DFT-HSE06 predicts that Bi3Al5O12 (space group Ia-3d) has a computed E_gap of 4.39 eV.
DFT-HSE06 predicts that In8CAs7S31F (space group P1) has a computed E_gap of 2.96 eV.
DFT-HSE06 predicts that LaBO3 (lanthanum orthoborate) (space group R-3c) has a computed direct band gap of 6.37 eV.
r2SCAN+U gives MoO3 (molybdic anhydride) (space group P212121) a net magnetization of 0.00 μB per atom.
DFT-HSE06 predicts that ReK3O5 (space group P3121) has a computed E_gap of 4.39 eV.
In the lab, MoWS4 (alloy, P63/mmc) shows a band gap of 1.4 eV (photoluminescence at ambient conditions). DFT-HSE06 predicts that MoWS4 (space group Pm) has a computed E_gap of 1.43 eV.
DFT-r2SCAN predicts that Pt2Hf (210) (space group Fm-3m) (remark: perhaps lowered by a distortion) has a surface energy σ of 1.08 J/m2.
DFT-r2SCAN predicts that Sr15LaTa7TcO24N8 (space group P1) has a maximum local magnetic moment of 1.52 μ_B, a magnetisation μ0M of 0.00 T and an energy gain of the FM state over the most stable alternative spin configuration of -30 meV per magnetic atom.
DFT-r2SCAN gives Hf4AlN2 (space group Cmcm) an enthalpy of formation of -1.23 eV atom⁻¹.
r2SCAN+rVV10 gives AlCsTe2 (space group C2/c) an area-weighted mean surface energy from the Wulff construction of 0.22 J/m2, a fraction of the Wulff shape covered by the predominant {hkl} family of 39 %, an equilibrium crystal shape (ECS) flatness of 1.11, a degree of elongation of the equilibrium particle shape of 2.58, a Wulff crystal sphericity of 0.82 and a nanoparticle formation energy (size 5 nm) of -0.921 eV atom⁻¹.
DFT-r2SCAN predicts that Y2CaO4 (space group Pnma) has a net magnetization of 0.00 μB per atom.
DFT-r2SCAN gives the (021) surface of Al2TeO6 (space group Pbcn) a surface energy σ of 1.57 J/m2.